trigonal SrZn₂PAs [P3m1]; DFT (LDA); volume: 20 Å^3/atom
monoclinic Mg₆CdZnO₈ [C2/m]; DFT-PBE; volume: 10 Å^3/atom
Ge5C3 [Cm], +1.5% biaxial strain in the (001) plane; GFN1-xTB (tight binding); volume: 16 Å^3/atom
BaSrMn2O6 [P63/mmc], +1% biaxial strain in the (0001) plane; DFT-PBEsol (remark: not the ground state); volume: 12 Å^3/atom
orthorhombic ScBa₂Cu₃O₇ [Pmmm]; DFT-PBE; volume: 13 Å^3/atom
cubic In₄C₃N [Pm3̄m]; PET-OMat-S (machine-learned potential); volume: 14 Å^3/atom
defect chalcopyrite HgGa2S4 [I-4], +0.5% biaxial strain in the (001) plane; DFT-PBEsol; volume: 22 Å^3/atom; vs lab value: unstrained HgGa2S4 (I-4): volume 22.21 Å³/atom (diffraction)
monoclinic In₃Cu₅O₄ [C2], (100)-plane biaxial strain: +1.5%; DFT-PBE; volume: 18 Å^3/atom
rhombohedral Ba₂PCl [R3̄m], (101̄0)-plane biaxial strain: -1.5%; DFT-PBEsol; volume: 33 Å^3/atom; vs lab value: unstrained Ba2PCl (R-3m): volume 35.15 Å³/atom (diffraction)
fcc Cu; DFT-PBEsol; volume: 11 Å^3/atom; vs lab value: volume 11.81 Å³/atom (diffraction)
B2 LaIn; DFT (LDA); volume: 29 Å^3/atom
rhombohedral Er₃V₂Se₈ [R3̄c]; DFT-PBE; volume: 24 Å^3/atom